Simulation summary

GGA-PBEsol run on PbHg4SSe4 (R3m) finished: volume per atom = 23.4 A^3/atom
DFT-LDA run on CaIn2O4 (I4/mmm) finished: calculated band-gap energy = 0.54 eV [experimental value: CaIn2O4 (orthorhombic, Pnma): band gap = 3.88 eV (powder, diffuse reflectance)]
rMS-RPBEl run on BaMoSe3 (Pm-3m) finished: volume per atom = 25.8 A^3/atom
GGA-PBEsol run on Fe2AgGa3 (P4/mmm), spins ferromagnetic finished: DOS within ~0.4 eV of E_F = 0.811 states/eV per atom, electron spin polarization in an energy window around E_F = -33.43 %, maximum spin magnetic moment on a single atom = 0.431 Bohr magnetons
EAM (force field) run on Co4FePtNi12 (P-1), -1% uniaxial strain along [100] finished: volume per atom = 11.0 A^3/atom
HSE run on OsAsP (P2/m) finished: ΔH_f = -0.51 eV/atom
GGA-PBEsol run on Hg2ZnSSe2 (Cmc21) finished: ΔH_f = -0.36 eV/atom
HSE run on CdGa2 (I4/mmm), on the lattice of InGa2 (remark: doubtful: it relaxed to a cell whose proportions differ from the given one's by over 8%) finished: K_0 = 35 GPa